First-principles data

* SrMoTeO6 (space group P312), on the lattice of SrMnTeO6: PBEsol (remark: doubtful) calculated bandgap 1.01 eV
* FeNaRb2Br6 (space group Immm), moments aligned ↑↑↓: LDA+U magnetic moment per atom 0.17 μB/atom
* Cu2BiAlSe4 (space group I-42m): r2SCAN electron band mass 0.66 m₀
* AuCeOS (space group Cmme), [010]–[001] shear strain: +3.6%: HSE06 magnetic moment per atom 0.25 μB/atom
* MgLa3N (space group Pmmm), -3% biaxial strain in the (010) plane: r2SCAN lattice parameter a 3.595 angstrom, b lattice parameter 5.280 angstrom, cell length c 7.122 angstrom, crystal density 5.588 g/cm³, mean NN distance 2.746 angstrom, shortest N–neighbor distance in the first coordination shell 2.509 angstrom
* CdU (space group P4/mmm): LDA density of states within about 0.2 eV of the Fermi energy 2.097 states/eV per atom, mean Fermi velocity ⟨vF⟩ 2.165 10⁵ m/s, DOS spin polarization near EF 23.06 %, largest local magnetic moment (spin contribution) 1.056 Bohr magnetons
* stillwellite-type lead borophosphate, at 1.5 gigapascals: r2SCAN cell volume per atom 11.7 Å³/atom [measured: PbBPO5 (P3121) at ambient pressure: volume 11.55 Å³/atom (diffraction)]
* Al6NiTi (space group C2/m), at 10 gigapascals: LDA cell volume per atom 13.2 Å³/atom
* Zn2MgO3 (space group I-4m2), -1% (110) biaxial strain: HSE06@PBE calculated Eg^dir 3.235 eV [measured: Zn2MgO3 (alloy, P63mc): band gap 3.99 eV (film, optical transmission)]
* VTaNb2Ge4Sb4 (space group I4mm): r2SCAN density of states within about 0.4 eV of the Fermi energy 0.268 states/eV per atom
* NaCl-type tin monoselenide, +2.25% (111) biaxial strain: r2SCAN strain energy Es 6.051 meV per atom, mean biaxial stress (tension positive) 1.686 GPa
* β-zirconium (space group Im-3m): r2SCAN crystal density 6.610 g/cm³, mean NN distance 3.099 angstrom, lattice parameter a 3.579 angstrom, average Zr-site bond length (8 nearest neighbors) 3.099 angstrom [measured: density 6.4 g/cm³ (β (bcc)), a = 3.609 Å (β, bcc, above 863 C)]
* wolframite-type magnesium tungsten oxide (space group P2/c), +0.5% (001) biaxial strain: HSE06 d_max from W to its first coordination shell 2.131 angstrom, strain component in the direction normal to (001) -0.314 %
* Ag2BaAs2 (space group I4/mmm), [001] axis strained uniaxially by +1.6%: MS-B86bl cell volume per atom 23.5 Å³/atom [measured: unstrained Ag2BaAs2 (I4/mmm): volume 23.02 Å³/atom (295 K, diffraction)]
* CoAg5 (space group P4/mmm): MACE-MPA-0 (machine-learned potential) Hill-averaged shear modulus GH 31.29 GPa, VRH Young's modulus 84.36 GPa, stiffness matrix element C11 157.9 GPa, stiffness matrix element C12 46.62 GPa, stiffness matrix element C13 79.48 GPa, stiffness matrix element C33 108.1 GPa
* Mn3Ga (space group P63/mmc), at 6 GPa: LDA (remark: not the ground state; doubtful) MCA energy (positive for easy-axis anisotropy) -0.146 meV per atom, E_MCA/V (easy axis positive) -2.177 MJ/m³, orbital magnetic moment μL of the most magnetic species 0.007 Bohr magnetons [measured: Mn3Ga (D0_22, I4/mmm) at ambient pressure: magnetic anisotropy constant 1 MJ/m³ (298 K)]
* Sn2CuTe3 (space group Immm), [100] axis strained uniaxially by +3.6%: r2SCAN lattice parameter a 4.377 angstrom, b lattice parameter 6.118 angstrom, cell length c 12.56 angstrom, crystal density 6.749 g/cm³, mean NN distance 2.968 angstrom, shortest Sn–neighbor distance in the first coordination shell 3.077 angstrom
* Sn4MgN5 (space group Immm): r2SCAN calculated bandgap 0.00 eV
* MoCa2O5 (space group C2), -2.25% (001) biaxial strain: HSE06 cell volume per atom 14.7 Å³/atom
* NbZr2Ge2 (space group P4/mbm): PBEsol density of states within about 0.2 eV of the Fermi energy 0.492 states/eV per atom, Hill-averaged shear modulus GH 100.1 GPa, VRH Young's modulus 247.0 GPa, stiffness matrix element C11 292.8 GPa, stiffness matrix element C12 96.87 GPa, stiffness matrix element C13 96.47 GPa
* InBiF6 (space group P-3): WC (remark: doubtful: it includes the strain energy of another functional's geometry) heat of formation -2.54 eV per atom
* NbHfPb2Se6 (space group P4/mmm): PBEsol optical reflectivity at a wavelength of 589 nm 47.87 %, real refractive index (589 nm) 2.942, extinction coefficient at 589 nm 2.653, real refractive index (193 nm) 1.384, extinction coefficient at 193 nm 1.623
* Nb2Pt (space group I4/mcm): N12-SX density of states within about 0.2 eV of the Fermi energy 0.528 states/eV per atom
* GeSi6C (space group Amm2), [001] axis strained uniaxially by +1.5%: r2SCAN lattice parameter a 3.653 angstrom, b lattice parameter 7.369 angstrom, cell length c 10.59 angstrom, crystal density 2.951 g/cm³, mean NN distance 2.151 angstrom, shortest Ge–neighbor distance in the first coordination shell 2.299 angstrom